{"compound": "Bi2InAgK2", "space_group": "No. 72", "method": "r2SCAN meta-GGA", "volume per atom [Å³ per atom]": 33.6}
{"compound": "TaRb2Br6Cl", "space_group": "No. 227", "method": "r2SCAN meta-GGA", "volume per atom [Å³ per atom]": 36.8}
{"compound": "NbCoO4", "space_group": "No. 13", "method": "r²SCAN+U", "volume per atom [Å³ per atom]": 10.0, "observed": "NbCoO4 (C2/m): volume = 11.76 Å³/atom (diffraction)"}
{"compound": "CoFeKAs2", "space_group": "No. 11", "method": "r2SCAN meta-GGA", "volume per atom [Å³ per atom]": 20.1}
{"compound": "CsAlO2", "space_group": "Fd-3m", "method": "HSE06 hybrid DFT", "volume per atom [Å³ per atom]": 16.8, "observed": "volume = 16.60 Å³/atom (diffraction)"}
{"compound": "PtZrP", "space_group": "No. 187", "method": "r2SCAN meta-GGA", "volume per atom [Å³ per atom]": 17.0}
{"compound": "AlHf3N", "space_group": "No. 63", "method": "r²SCAN+rVV10", "volume per atom [Å³ per atom]": 16.5}
{"compound": "CdSO4", "space_group": "No. 63", "method": "r²SCANh", "volume per atom [Å³ per atom]": 13.1, "observed": "CdSO4 (Pmn21): volume = 12.12 Å³/atom (diffraction)"}
{"compound": "Zn2Al3F13", "space_group": "R-3m", "method": "DFT (PBE)", "volume per atom [Å³ per atom]": 21.6}
{"compound": "PtI3Cl", "space_group": "No. 2", "method": "r²SCAN+rVV10", "volume per atom [Å³ per atom]": 32.5}
{"compound": "Tm3O3ICl2", "space_group": "No. 12", "method": "DFT (PBE)", "volume per atom [Å³ per atom]": 23.4}
{"compound": "CaAgSeF", "space_group": "P4/nmm", "method": "r2SCAN meta-GGA", "volume per atom [Å³ per atom]": 18.4}
{"compound": "Fe2LaAs2", "space_group": "No. 139", "method": "r2SCAN meta-GGA", "volume per atom [Å³ per atom]": 18.9}
{"compound": "Rh3FeN", "space_group": "No. 123", "method": "DFT (PBE)", "volume per atom [Å³ per atom]": 12.5}
{"compound": "OsNiSb4", "space_group": "No. 10", "method": "r2SCAN meta-GGA", "volume per atom [Å³ per atom]": 21.6}
{"compound": "PtTl2I5Cl", "space_group": "No. 7", "method": "r²SCAN+rVV10", "volume per atom [Å³ per atom]": 34.4}
{"compound": "LiMnFeF6", "space_group": "P312", "method": "r²SCAN+U", "volume per atom [Å³ per atom]": 11.3}
{"compound": "Ni21Ge2B6", "space_group": "No. 225", "method": "r2SCAN meta-GGA", "volume per atom [Å³ per atom]": 9.6}
{"compound": "Cr7Se9Cl3", "space_group": "No. 1", "method": "r2SCAN meta-GGA", "volume per atom [Å³ per atom]": 21.7}
{"compound": "SrMnHf2O6", "space_group": "Pmc21", "method": "r²SCAN+U", "volume per atom [Å³ per atom]": 12.8}
{"compound": "Sm2Bi", "space_group": "Pnma", "method": "r2SCAN meta-GGA", "volume per atom [Å³ per atom]": 31.6}
{"compound": "VRh2Sb", "space_group": "No. 139", "method": "DFT (PBE)", "volume per atom [Å³ per atom]": 15.5}
{"compound": "CdNiC2N2", "space_group": "No. 8", "method": "r²SCAN+rVV10", "volume per atom [Å³ per atom]": 14.1}
{"compound": "CdCuKSe2", "space_group": "No. 119", "method": "r2SCAN meta-GGA", "volume per atom [Å³ per atom]": 24.7}